Calculated properties

We ran PBEsol on PdSi2 (Fm-3m) and found that its DOS near E_F (about ±0.2 eV) is 0.316 states/eV per atom and its mean Fermi speed is 7.750 10⁵ m/s. When intermetallic NbPt2 (Immm) (+1.6% (001) biaxial strain) is calculated with HSE06, the atomic volume is 15.9 A^3/atom. In experiments on unstrained NbPt2 (Immm), the volume is 15.60 Å³/atom (diffraction).